* indium selenide InSe (No. 160), 2D slab, number of layers: 1: PBE+D3(BJ) E_vac − E_CBM 4.3 eV; vs experimental value: InSe (layered, R3m): electron affinity 4.45 eV (few layers)
* Ba2SrCaTi4O12 (I4/mmm): GGA-PBEsol effective mass of electrons 0.54 mₑ
* gold bromide AuBr (No. 138), 2D slab, 3-layer: HSE06@PBE calculated bandgap energy 2.4 eV
* chromium titanium zirconium nitride CrTiZrN3 (No. 44): MACE-MPA-0 (machine-learned potential) bulk modulus B 223 GPa